Computed values

| Formula | Space group | System | expt. | Functional | Remark | Result |
|---|---|---|---|---|---|---|
| CuZnGe | F-43m | - | - | vdW-DF3-opt1 | - | formation energy 0.01 eV/atom |
| CuInSiS4 | I-4 | - | - | PET-OMAD-S+D3(BJ) (machine-learned potential) | - | shear modulus (Hill average) 22.19 GPa; Young's modulus (Hill average) 57.66 GPa; elastic constant C11 68.60 GPa; elastic constant C12 27.20 GPa; elastic constant C13 44.54 GPa; elastic constant C33 65.81 GPa |
| Mg$_{4}$Zn$_{3}$O$_{7}$ | I4/mmm | - | - | r²SCAN | - | calculated band gap 2.53 eV |
| SnPt$_{2}$S$_{4}$Se$_{2}$ | P3m1 | -3% axial strain in the [1$\bar{1}$00] direction | - | HSE06+D3(BJ) | - | volume 19.3 Å³/atom |
| MgHfIrAl | F-43m | - | - | PBEsol | - | calculated band gap 1.04 eV |
| TiW3CN3 | Pmm2 | - | - | r2SCAN-L | - | formation energy -0.70 eV/atom |
| wurtz-stannite Cu$_{2}$ZnSiS$_{4}$ | - | - | smallest direct gap 3.39 eV (wurtz-stannite, single crystal, E perpendicular to c, extrapolated to 0 K, piezoreflectance) | HLE17 | - | calculated smallest direct gap 2.249 eV |
| ordered Ga$_{0.25}$Al$_{0.75}$N | P$\bar{4}$m2 | -1% equibiaxial strain in (100) | Ga0.25Al0.75N (alloy, P63mc): band gap 5.2 eV (film, doped, 295 K, photoluminescence) | EV93 | - | calculated band gap 3.52 eV |
| CaPtZnAl2 | I4mm | - | - | HSEsol+SOC | - | volume 18.9 Å³/atom |
| BaLa$_{3}$Zn$_{2}$ | P4mm | - | - | PBEsol | - | elastic constant C44 19.72 GPa; Poisson's ratio (Hill average) 0.223; longitudinal speed of sound in a polycrystal 2.939 km/s; transverse speed of sound in a polycrystal 1.756 km/s; elastic Debye temperature 184.4 K |
| ordered Mg$_{0.2}$Cd$_{0.8}$S | I$\bar{4}$m2 | - | - | LDA | - | hole mass (harmonic mean over directions) 0.336 m_e |
| ZrPbPtS$_{6}$ | P3m1 | - | - | DD-RSH-CAM | - | calculated band gap 0.86 eV |
| LaSc$_{2}$In$_{3}$ | P4/mmm | - | - | PBEsol | - | density 6.592 g/cm³; mean distance to the nearest neighbour 3.103 Å; lattice constant a 3.596 Å; lattice constant c 11.17 Å; mean distance from the Sc site to its 8 nearest neighbours 3.052 Å |
| TiAgZnAl | F$\bar{4}$3m | - | - | r²SCAN | - | density of states within about 0.2 eV of the Fermi level 0.597 states/eV per atom; mean Fermi velocity 3.114 10⁵ m/s; Drude plasma energy (mean over directions) 3.636 eV; resistivity times mean free path, ρλ (mean over directions) 15.85 10⁻¹⁶ Ω m² |
| CuInSe$_{2}$ | R3m | with the lattice vectors of CuInS$_{2}$ | - | r²SCAN | - | density of states within about 0.2 eV of the Fermi level 0.036 states/eV per atom |
| SnGeSi4 | P3m1 | +0.8% uniaxial strain along [0001] | - | r²SCAN | without LO-TO splitting | highest zone-center phonon 486 cm-1 |
| SrZrP$_{2}$O$_{8}$ | C2/m | - | - | SevenNet-l3i5 (machine-learned potential) | without LO-TO splitting | highest zone-center phonon 1143 cm-1 |
| Li$_{2}$ScGaTe$_{4}$ | I$\bar{4}$ | - | - | r²SCAN | - | density 4.132 g/cm³; mean distance to the nearest neighbour 2.695 Å; lattice constant a 6.438 Å; lattice constant c 12.39 Å; mean distance from the Sc site to its 4 nearest neighbours 2.792 Å |
| Rb3OI | Pm-3m | - | - | PET-MAD-S 1.6 (machine-learned potential) | without LO-TO splitting | highest zone-center phonon 181 cm-1 |
| TaNb$_{3}$V$_{4}$Al$_{4}$ | Pmm2 | +1% equibiaxial strain in (001) | - | PET-MAD-S 1.6 (machine-learned potential) | - | volume 15.8 Å³/atom |
| CuAlBr$_{4}$ | I$\bar{4}$ | - | - | r²SCAN | without LO-TO splitting | highest zone-center phonon 384 cm-1 |
| Ba2Pd3 | Immm | on the lattice of Sr2Pd3 | - | rev-vdW-DF2+U | - | density of states within about 0.2 eV of the Fermi level 0.291 states/eV per atom |
| Ge4SnSe3Te2 | R3m | - | - | GW (G0W0 from r2SCAN) | - | calculated smallest direct gap 0.723 eV |
| ZrSn$_{2}$S$_{4}$Se$_{2}$ | P3m1 | - | - | rVV10 | - | calculated smallest direct gap 1.022 eV |